Calculated properties

* Pt2Ni2GeSi3 in Pm, no. 6: LDA (remark: doubtful: it includes the strain energy of another functional's geometry) formation energy -0.57 eV/atom
* fcc scandium dihydride: LDA formation energy -0.88 eV/atom [expt.: formation enthalpy -201 kJ/mol]
* Ge2Bi2Se5 in P-3m1, no. 164: rev-vdW-DF2 formation energy -0.32 eV/atom
* AlB3N4 in Pmm2, no. 25: LDA (remark: doubtful: it includes the strain energy of another functional's geometry) formation energy -1.30 eV/atom
* NbCrGe in P-62m: PBE (remark: doubtful: it includes the strain energy of another functional's geometry) formation energy -0.27 eV/atom
* Nb3Al3C5 in P63/mmc: r²SCAN formation energy -0.44 eV/atom
* ordered In0.5Al0.5N in R-3m, no. 166: revPBE formation energy -0.14 eV/atom
* Al3PAs2 in P3m1, no. 156: LDA formation energy -0.51 eV/atom
* SMoO6 in P42_12, no. 90: PBEsol formation energy -1.18 eV/atom
* SrVBi2 in I4/mmm, no. 139: SevenNet-0 (machine-learned potential) formation energy -0.24 eV/atom
* Mg2CdZnO4 in P4mm, no. 99: SevenNet-l3i5 (machine-learned potential) formation energy -1.86 eV/atom
* Ti3Ni3Al2 in Pm, no. 6: WC (remark: doubtful: it includes the strain energy of another functional's geometry) formation energy -0.43 eV/atom
* magnesium metasilicate in Imm2, no. 44, initial space group Imm2: PBE+D3 formation energy -2.61 eV/atom [expt.: MgSiO3 (α1): formation enthalpy -1548.9 kJ/mol (298 K)]
* YAl3B2N6 in P3m1, no. 156: r²SCAN formation energy -0.51 eV/atom
* hexagonal tungsten disilicide: PET-OMat-S (machine-learned potential) formation energy -0.26 eV/atom [expt.: WSi2 (I4/mmm): formation enthalpy -94.1 kJ/mol (298 K)]
* Na2H3 in R-3c, no. 167: r²SCAN formation energy 0.31 eV/atom
* ordered Al0.25In0.75P in Cm, no. 8: PET-OMat-S (machine-learned potential) formation energy -0.31 eV/atom
* NbW2C3 in P3m1, no. 156, P3m1 atomic arrangement with 17% mixed pairs: r²SCAN formation energy 0.29 eV/atom
* Fe3Pb2 in R-3m: PET-OMat-S (machine-learned potential) formation energy 0.29 eV/atom
* tetragonal perovskite LiLaTi2O6: r²SCAN formation energy -3.33 eV/atom
* AlPb2NbO6 in I4mm, no. 107, Amm2 atomic arrangement with 100% mixed pairs: rev-vdW-DF2 (remark: doubtful: it includes the strain energy of another functional's geometry) formation energy -2.35 eV/atom
* YSc2Al2N5 in R-3m: PET-MAD-S 1.6 (machine-learned potential) formation energy -1.75 eV/atom
* InGa2As3 in P3m1, no. 156: r²SCAN formation energy -0.41 eV/atom
* NbW3Se8 in Pmm2, no. 25: optB88-vdW (remark: doubtful: it includes the strain energy of another functional's geometry) formation energy -0.60 eV/atom
* cubic STO in Pm-3m, no. 221: LDA (remark: doubtful: it includes the strain energy of another functional's geometry) formation energy -3.53 eV/atom [expt.: formation enthalpy -397 kcal/mol (perovskite, 298 K)]
* Ge2SnSe2Te in I4/mmm, no. 139: LDA formation energy -0.16 eV/atom
* TaW2MoSe8 in Pmm2: LDA (remark: doubtful: it includes the strain energy of another functional's geometry) formation energy -0.68 eV/atom
* Ni5Ge2Si3 in P4/mmm: PBE (remark: doubtful: it includes the strain energy of another functional's geometry) formation energy -0.21 eV/atom
* CuNi2AuSn2 in P-3m1, no. 164: LDA (remark: doubtful: it includes the strain energy of another functional's geometry) formation energy -0.08 eV/atom
* ordered ZnSe0.5Te0.5 in P3m1, no. 156: r²SCAN formation energy -0.68 eV/atom
* WV3N4 in P-3m1: PBE (remark: doubtful: it includes the strain energy of another functional's geometry) formation energy -0.91 eV/atom
* Ga2NI in P-6m2, no. 187: r2SCAN+rVV10 formation energy -0.02 eV/atom